DFT results

MACE-MPA-0+D3(BJ) (machine-learned potential) run on Sn4Mg3CdO8, sheet (remark: doubtful: the cell and its end members may not have kept one structure) finished: mixing energy relative to isostructural SnCdO2 and SnMgO2 sheets = -2.937 meV per atom
HSE06 run on Lu2YN3 in Immm, (010) surface, 4.8 Å film finished: ionisation energy = 3.40 eV
HSE06@PBE run on rock-salt CsCl in Fm-3m, (001) surface, 3.5 Å film finished: calculated direct band gap = 5.620 eV; vs experiment: bulk CsCl (Pm-3m): band gap 8.3 eV
LAK run on marcasite-type FeP2 in Pnnm (remark: doubtful: it includes the strain energy of another functional's geometry) finished: formation energy per atom = -0.13 eV/atom; vs experiment: formation enthalpy -46 kcal/mol (298 K)
r²SCAN run on LiCa2Mg2B3N6 in Fmmm (remark: doubtful: the cell and its end members may not have kept one structure) finished: LiCa4B3N6–LiMg4B3N6 mixing energy (Im-3m endmembers as reference) = -15.78 meV per atom
HSE06 run on HgTe in F-43m, (110) slab, 11.8 Å thick film finished: CBM depth below vacuum = 4.45 eV; vs experiment: HgTe (F-43m): electron affinity 5.5 eV
r²SCAN run on Li4ClF3 in Pm-3m finished: density = 2.364 g/cm³, avg. NN distance rNN = 2.193 Å, a-axis lattice constant = 4.387 Å, average bond length from F to its 6 closest atoms = 2.193 Å, average bond length from Cl to its 6 closest atoms = 2.193 Å
LDA run on Ti6AlSiC4 in P-6m2, neutral Al vacancy, 48-atom cell finished: density of electronic states g(E) within roughly 0.4 eV on either side of the Fermi level = 0.406 states/eV per atom
GGA-PBE run on Cd3SeTe2 in P3m1, (11-20) slab, 9.2 Å thick film finished: ionisation energy = 5.44 eV
GGA-PBEsol run on ordered W0.5Mo0.5 in Amm2 finished: density of electronic states g(E) within roughly 0.4 eV on either side of the Fermi level = 0.559 states/eV per atom
GGA-PBEsol run on ordered Sn0.5Si0.5O2 in Cmmm, N-for-O substitution (N_O) (4-fold site), doped with 6.25% nitrogen finished: total spin magnetic moment of the cell = 0.999 μ_B, max. atomic spin moment ms = 0.574 μ_B
LDA run on L11 CoPt, (11-20) slab, 6.7 Å thick film (remark: doubtful: it includes the strain energy of another functional's geometry) finished: surface energy γ = 2.84 J m⁻²
PBE0@PBE run on Ga2InAl2N5 in Cm finished: calculated band gap Eg = 3.41 eV
PBE+D3(BJ) run on ordered W0.25Mo0.75S2 in P-6m2, neutral missing Mo atom (v_Mo) (site 1 of 2), 48-atom supercell finished: average outward relaxation of the first-neighbor shell around the defect = -0.016 Å, maximum host-atom displacement = 0.028 Å
WC run on karrooite (MgTi2O5) in Cmcm, (001) slab, 5.0 Å thick film (remark: doubtful: it includes the strain energy of another functional's geometry) finished: surface energy γ = 1.43 J m⁻²
GGA-PBE run on WMoSi4 in P4/mmm, (101) surface, 5.9 Å film finished: calculated band gap Eg = 0.00 eV